Simulation summary

According to PBEsol, the 1T-Li₂MnO₂(0001) surface (15.7 Å film) has an ionization energy of 1.7 eV. At the RPBE+D3 level, the InGaNAs(112̄0) surface (space group P3m1, trigonal) (3.7 Å film) shows an ionization energy of 4.9 eV. As measured, Ge2SSe (alloy, Pnma) has an ionisation energy of 5.6 eV (XPS). According to optB88-vdW, a sheet of Ge2SSe (space group P21/m) (3 layers) has an ionization energy of 4.9 eV. According to HSE06, a 2D sheet of SnBiSbTe₄ (space group R3m, rhombohedral) (1 layer) (remark: doubtful) has an ionization energy of 5.2 eV. According to PBEsol, a slab model of the (010) surface of GaAl₂N₃ (about 14 Å thick ({110} on the underlying cubic axes), with Sc for the outermost Al) has an ionization energy of 3.4 eV. At the PBE level, the SnSi₂(101) surface (space group I4₁/amd, tetragonal) (8.0 Å film, hydrogen-capped) shows an ionization energy of 4.5 eV. In experiments on Li3Bi (Fm-3m), the ionisation energy is 3.6 eV (photoemissive threshold). According to PBE, a (0001)-oriented surface of Li₃Bi (trilithium bismuthide) (space group P6₃/mmc, hexagonal) (17.0 Å film) has an ionization energy of 3.0 eV. At the PBEsol+D3(BJ) level, the Al₅P₄As(112̄0) surface (space group R3m, rhombohedral) (7.9 Å film) shows an ionization energy of 5.7 eV. According to rev-vdW-DF2, a 2D sheet of MoSSe (space group Cm, monoclinic) (3 layers) (remark: doubtful) has an ionization energy of 5.4 eV. According to HSE06@PBE, a 2D sheet of Ga₆Te₃SeS₂ (remark: doubtful) has an ionization energy of 5.7 eV. According to RPBE, the Mg₂PCl(112̄0) surface (space group P3m1, trigonal) (11.9 Å film) has an ionization energy of 4.9 eV. According to PBEsol+D3(BJ), the In₂AlP₂Sb(100) surface (space group Imm2, orthorhombic) (10.5 Å film) has an ionization energy of 4.8 eV. At the HSE06@PBE level, a 2D sheet of BN (boron nitride) (space group P6̄m2, hexagonal) (3 layers) shows an ionization energy of 6.6 eV. At the revPBE level, a 2D sheet of TiS₃ (titanium trisulphide) (space group P2₁/m, monoclinic) (1 layer) shows an ionization energy of 5.4 eV. According to PBEsol, the GaAlP₂(100) surface (space group P4̄m2, tetragonal) (5.8 Å film) has an ionization energy of 5.6 eV. At the revTPSS level, the fergusonite yttrium orthotantalate(010) surface (space group C2/c, monoclinic) (16.6 Å film) shows an ionization energy of 7.1 eV. According to LDA, a slab model of the (112̄0) surface of AlBN₂ (about 7 Å thick ({110} on the underlying cubic axes)) has an ionization energy of 5.1 eV. In experiments on the (110) surface of GaSb (F-43m), the ionisation energy is 4.76 eV (single crystal, (110) face, photoelectric threshold). According to HSE06, the zinc-blende gallium(III) antimonide(110) surface (6.5 Å film) has an ionization energy of 5.0 eV. At the PBE+D3(BJ) level, a 2D sheet of tolbachite (copper dichloride) (3 layers) shows an ionization energy of 6.6 eV. According to PBE, a sheet of SnCdO2 (remark: doubtful) has an ionization energy of 5.1 eV. According to PBEsol, the alpha-lithium aluminium oxide(112̄0) surface (space group R3̄m, rhombohedral) (8.4 Å film) has an ionization energy of 5.9 eV. According to r2SCAN, the PbFCl-type lanthanum oxide chloride(100) surface (4.1 Å film) has an ionization energy of 7.2 eV. At the PBEsol level, the NaLiCl₂(110) surface (space group P4/mmm, tetragonal) (5.4 Å film) shows an ionization energy of 6.9 eV. Measurements on HgTe (F-43m) find an ionisation energy of 5.5 eV (photoelectric threshold). At the HSE06 level, the wurtzite mercury(II) telluride(101̄0) surface (16.0 Å film) shows an ionization energy of 5.2 eV. According to PW91, the 2H delafossite silver aluminium oxide(112̄0) surface (7.2 Å film) has an ionization energy of 5.2 eV. At the PBE0@PBE level, a slab model of the (110) surface of GaN (gallium mononitride) (about 11 Å thick, with B for the outermost Ga) shows an ionization energy of 7.5 eV. At the r2SCAN level, the GeCSi₄(110) surface (space group P1̄, triclinic) (13.8 Å film) shows an ionization energy of 5.0 eV. At the LDA level, a (010)-oriented surface of Si₂N₂O (disilicon dinitride oxide) (space group Cmc2₁, orthorhombic) (11.1 Å film) shows an ionization energy of 6.9 eV. At the PBEsol level, the (110) surface of rutile ZnF2 (space group P42/mnm) (10.0 Å film) shows an ionization energy of 8.0 eV. At the PBE+D3(BJ) level, a 2D sheet of LuOBiS₂ (space group P4/nmm, tetragonal) (2 layers) shows an ionization energy of 4.9 eV. At the BLYP level, the wolframite indium orthotantalate(010) surface (space group P2/c, monoclinic) (11.6 Å film) shows an ionization energy of 6.7 eV. At the PBE level, the (11-20) surface of Hg2STe (space group R3m) (4.4 Å film) shows an ionization energy of 5.2 eV.